Eu3Sb4S9 (Pnma): theory against experiment

Volume. Calculations give 23.26 Å³/atom with PBE+D3, 23.07 Å³/atom with PBEsol, 24.93 Å³/atom with PBE, 24.98 Å³/atom with PBE0, 22.3 Å³/atom with LDA, 22.74 Å³/atom with revPBE+D3, 24.76 Å³/atom with r2SCANh, 24.83 Å³/atom with r2SCAN0, 25 Å³/atom with HSE06, 23.04 Å³/atom with HSE06+D3, 24.62 Å³/atom with r2SCAN, 23.9 Å³/atom with r2SCAN+D3, 23.75 Å³/atom with HSEsol and 23.97 Å³/atom with r2SCAN+rVV10. Measurements give 24.77 Å³/atom (diffraction).